At the PBEsol0 level, YInO₃ (Pna2₁) (in the unit cell of BiInO₃) shows a calculated Eg^dir of 4.247 eV.
At the revM11 level, Ba₄SeTe₃ (Cmmm) shows a calculated Eg^dir of 6.714 eV.
At the M06-SX level, Al5P4Sb (Imm2) shows a calculated Eg^dir of 1.180 eV.
At the DFT-HSE06 level, low quartz (SiO₂) shows a calculated Eg^dir of 8.110 eV. When SiO2 (P42/mnm) is measured, the optical gap is 8.75 eV (single crystal, 290 K, optical absorption threshold).
According to GW (G0W0@LDA), NaCl-type MgSe (biaxially strained by -1% in the (001) plane) has a calculated Eg^dir of 3.599 eV. In the lab, unstrained MgSe (zincblende, F-43m) shows a band gap of 4.0 eV.
According to DFT-HSE06, SnSi₂Ge₃ (I4̄m2) (+1% [001] uniaxial strain) has a calculated Eg^dir of 0.828 eV.
At the GLLB-SC level, CaZnSi2N4 (I-4) shows a calculated Eg^dir of 4.692 eV.
At the DFT-HSE06 level, La₄Al₃GaO₁₂ (P1̄) shows a calculated Eg^dir of 5.524 eV.
At the evGW0@r²SCAN level, InGaAl₂N₄ (I4̄2m) (biaxially strained by -2.4% in the (001) plane) shows a calculated Eg^dir of 3.462 eV.
According to QSGW, CaTe (Pm3̄m) (under 1.5 GPa) has a calculated Eg^dir of 0.757 eV.
At the DFT-HSE06 level, hexagonal Mg₃BN₃ (biaxially strained by -0.8% in the (101̄0) plane) shows a calculated Eg^dir of 2.500 eV, a ΔE vs. the undeformed cell of 0.997 meV per atom and a mean in-plane stress (negative in compression) of -1.621 GPa.
According to ωB97X, SnGe₂Si₃N₈ (R3̄m) has a calculated Eg^dir of 8.464 eV.
According to GW (G0W0@r²SCAN), AlTaO4 (C2/m) has a calculated Eg^dir of 6.797 eV.
At the DFT-HSE06 level, SrYAgSSe₂ (Cmcm) shows a calculated Eg^dir of 2.693 eV.
According to DFT (LDA), ScAlCO (P63mc) has a calculated Eg^dir of 2.201 eV.
At the DFT (LDA) level, ZnGaAsS (R3m) shows a calculated Eg^dir of 0.893 eV.
According to DFT (LDA), KCsLiVTe4 (I-4) has a calculated Eg^dir of 0.652 eV.
At the mBEEF level, RbScIn₂Cl₆ (R3) shows a calculated Eg^dir of 3.204 eV.
At the DFT-PBEsol level, ZrPbO4 (I41md) shows a calculated Eg^dir of 0.825 eV.
At the SCAN+rVV10 level, In₃AlN₄ (R3̄m) shows a calculated Eg^dir of 1.189 eV.
At the CAM-B3LYP+SOC level, K2ThCu2S4 (C2/m) (+1.5% biaxial strain in the (100) plane) shows a calculated Eg^dir of 4.941 eV. When unstrained K2ThCu2S4 (C2/m) is measured, the band gap is 2.17 eV (optical measurement).
At the DFT-r2SCAN level, MgHgTe₂ (Pmn2₁) (under 3 GPa) shows a calculated Eg^dir of 1.197 eV.
According to DFT (LDA), Zr₃N₄ (C2/m) has a calculated Eg^dir of 0.789 eV. As measured, Zr3N4 (cubic (c-Zr3N4), I-43d) has a band gap of 1.6 eV.
At the DFT-HSE06 level, Pb₃SSe₂ (C2/c) shows a calculated Eg^dir of 0.719 eV.
According to DFT-HSE06, Y₂SSe₂ (Immm) (biaxially strained by -1.5% in the (100) plane) has a calculated Eg^dir of 2.413 eV.
According to DFT-HSE06, Lu₂Zr₂Se₇ (Fd3̄m) has a calculated Eg^dir of 0.815 eV.
According to PBE0, Mg₂Zn₃SSe₄ (R3m) (biaxially strained by +1.6% in the (101̄0) plane) has a calculated Eg^dir of 3.122 eV, a ΔE vs. the undeformed cell of 3.772 meV per atom and a mean in-plane stress (negative in compression) of 1.580 GPa.
According to B1WC, TiZr2S3Se3 (P3m1) has a calculated Eg^dir of 1.052 eV.
At the DFT-HSE06 level, CsAuMgTe2 (Cmme) (+3% biaxial strain in the (010) plane, other dimensions held) shows a calculated Eg^dir of 3.306 eV, a ΔE vs. the undeformed cell of 6.398 meV per atom and a mean in-plane stress (negative in compression) of 0.857 GPa.
At the PBEsol0+SOC level, MgHg₂ZnS₄ (I4̄2m) shows a calculated Eg^dir of 2.473 eV.
At the M11 level, Cs₂PbZn₂S₄ (C2/m) shows a calculated Eg^dir of 7.128 eV.
At the DFT-PBEsol level, SbOF (R3̄m) shows a calculated Eg^dir of 2.991 eV.